aluminum orthoborate (AlBO3) in Pnma, orthorhombic was studied in DFT-HSE06, where its calculated band-gap energy equals 7.61 eV. 2H-silver was studied in DFT-r2SCAN, where its calculated band-gap energy equals 0.00 eV. When Ag (Fm-3m) is measured, the band gap is 0 eV (a metal, no gap). Within DFT-HSE06, Zn3V4(PO4)6 in P-1 is found to have a calculated band-gap energy of 3.28 eV. Cs3TlO2 in Pmmn was studied in DFT-HSE06, where its calculated band-gap energy equals 1.58 eV. Within DFT-r2SCAN, SrAu8Bi3 in R3m, rhombohedral is found to have a calculated band-gap energy of 0.00 eV. FrSn2Cl5 in I4/mcm was studied in DFT-HSE06, where its calculated band-gap energy equals 3.86 eV. Within DFT-HSE06, SrCr2O4 in P21/m is found to have a calculated band-gap energy of 4.02 eV. Within DFT-HSE06, Cs2NbOCl5 in I4mm, tetragonal is found to have a calculated band-gap energy of 3.33 eV. Within DFT-r2SCAN, Mn2Al9 in P21/c, monoclinic is found to have a calculated band-gap energy of 0.00 eV. KPbPu2Br8 in P2/m, monoclinic was studied in DFT-HSE06, where its calculated band-gap energy equals 0.11 eV. Within DFT-HSE06, BaHfGe2O7 in C2, monoclinic is found to have a calculated band-gap energy of 5.49 eV. Within DFT-HSE06, Sc4Se2S in Cmmm, orthorhombic is found to have a calculated band-gap energy of 0.00 eV.